Computed values

crystal & symmetry & lab value & method & remark & E_f [eV atom⁻¹] \\
\hline
InB7N8 & Cmm2 & - & PBE+D3(BJ) & - & -0.75 \\
Pt3NiSe4 & R3m & - & MACE-MPA-0 (machine-learned potential) & doubtful: it includes the strain energy of another functional's geometry & -0.24 \\
InNi3 & I4/mmm & InNi3 (P63/mmc): formation enthalpy -47.1 kJ/mol, or -0.122 eV per atom (at 298 K) & GGA-PBE & doubtful: it includes the strain energy of another functional's geometry & -0.04 \\
SrAgNiP2 & I-4m2 & - & GGA-PBEsol & - & -0.57 \\